CsZn4P3 (P4/mmm): calculated and measured properties

Lattice constant c. Calculations give 10.41 Å with r²SCAN. In the lab it is 10.333 Å (200 K, diffraction).

Volume. Calculations give 22.28 Å³/atom with LAK, 22.22 Å³/atom with MACE-MPA-0 (machine-learned potential), 21.44 Å³/atom with r²SCAN, 20.92 Å³/atom with HSEsol, 20.98 Å³/atom with r2SCAN+rVV10, 20.7 Å³/atom with WC, 20.69 Å³/atom with PBEsol, 19.52 Å³/atom with PBEsol+D3(BJ) and 22.02 Å³/atom with PBE. Experiment gives 21.56 Å³/atom (200 K, diffraction).

Lattice constant a. Calculations give 4.059 Å with r²SCAN. In the lab it is 4.085 Å (200 K, diffraction).